Calculated properties

HSE03 predicts that Ce$_{3}$HfO$_{8}$ (C2/m) has a calculated band gap of 3.36 eV. HSE06@PBE predicts that SnGe2O6 (C222) has a calculated band gap of 4.14 eV. hybrid DFT (HSE06) gives an atomically thin sheet of ordered MoS$_{1.5}$Se$_{0.5}$ (in-plane strain: +1%, biaxial) a calculated band gap of 1.96 eV. GW (G₀W₀@PBE) predicts that ordered SrHf$_{0.5}$Zr$_{0.5}$O$_{3}$ (P4/mmm) has a calculated band gap of 5.00 eV. DFT (PBEsol) gives orthorhombic MnAl$_{6}$ a calculated band gap of 0.00 eV. When MnAl6 (Cmcm) is measured, the band gap is 0 eV (metallic, no gap). DFT-LDA gives a sheet of WMoS4 (+0.75% biaxial strain in its plane) a calculated band gap of 1.79 eV. hybrid DFT (HSE06) gives Cu$_{2}$GaScO$_{4}$ (P-3m1) (in the Cu$_{2}$GaAlO$_{4}$ lattice) a calculated band gap of 3.07 eV. HSEsol gives Sc2HgS4 (P-42m) a calculated band gap of 2.33 eV. LAK predicts that Ni$_{3}$TeO$_{6}$ (R3) has a calculated band gap of 1.17 eV. As measured, it has an optical gap of 2.6 eV (roughly, the onset of strong interband transitions, at 4.2 and 300 K, from optical transmittance, on a single crystal). WC gives Ru$_{3}$IrO$_{8}$ (Cmmm) ((010)-plane biaxial strain: -2%) a calculated band gap of 0.00 eV. HSE06@PBE predicts that SrHfO$_{3}$ (Imma) ((001)-plane biaxial strain: -1.5%) has a calculated band gap of 5.71 eV. As measured, unstrained SrHfO3 (cubic perovskite, Pm-3m) has a band gap of 6.1 eV. GW (G₀W₀@LDA) gives rock salt RbF ((110)-plane biaxial strain: -3%) a calculated band gap of 9.18 eV. Experimentally, unstrained RbF (NaCl structure, Fm-3m) has a band gap of 10.3 eV.